First-principles data

## Cu₂ZnHfS₄ [I4̄]
PET-OMAD-S (machine-learned potential) results
min. optical phonon freq. at Γ (imag. as negative): 67.09 cm-1

## CsCl-type PdMn
DFT-LDA results
cell volume per atom: 13.6 A^3/atom
experiment: volume 15.63 Å³/atom (diffraction)

## Cd₅ZnS₃Se₃ [P3m1], biaxially strained by -0.5% in the (0001) plane
DFT-LDA results
strain energy Es: 0.445 meV per atom
direction-averaged in-plane stress σip (positive for tension): -0.478 GPa

## Pt₅NiGe₂Si₂ [Cm], biaxially strained by -1% in the (001) plane
DFT (PBE) results
DOS(EF): 0.368 states/eV per atom

## In₆TeS₂Se₃, freestanding sheet, strained +2.4% along both in-plane axes
DFT (PBE) results
nearest-neighbor distance averaged over all atoms: 2.672 angstrom
vertical height h between the lowest and highest atoms: 5.528 angstrom
minimum first-shell coordination distance d_min of S: 2.590 angstrom
maximum distance from S to its first-shell neighbors: 2.590 angstrom

## HgZn₅Se₂Te₄ [P3m1]
DFT (PBEsol) results
cell volume per atom: 27.2 A^3/atom

## RbBi₂ [Fd3̄m]
revPBE+D3(BJ) results
remark: doubtful: it includes the strain energy of another functional's geometry
E_f: -0.27 eV atom⁻¹

## Sn₃NiTe₄ [R3m]
rev-vdW-DF2 results
calculated density: 6.659 g/cm^3
nearest-neighbor distance averaged over all atoms: 2.835 angstrom
lattice constant a: 4.125 angstrom
c-axis length: 46.97 angstrom
⟨dNN⟩ (Sn site, 6-fold coordination): 3.066 angstrom

## delafossite PdCoO₂ [R3̄m], +1.2% uniaxial deformation along [112̄0]
DFT (PBE) results
remark: doubtful
near-Fermi-level density of states (DOS, window half-width ≈ 0.2 eV): 0.207 states/eV per atom

## LaBa₂NbO₆ [Amm2]
HSE06@PBE results
calculated direct gap Eg,dir: 4.313 eV

## TaNb₄N₅ [P6̄m2], +1% uniaxial deformation along [112̄0]
r2SCAN meta-GGA results
cell volume per atom: 10.9 A^3/atom

## MgGeN₂ [P3m1]
DFT (PBE) results
modulus of rigidity (Hill average): 69.71 GPa
Young's modulus (Voigt–Reuss–Hill average): 176.8 GPa
elastic tensor component C11: 234.7 GPa
elastic tensor component C12: 88.47 GPa
elastic tensor component C13: 58.96 GPa
elastic tensor component C33: 262.8 GPa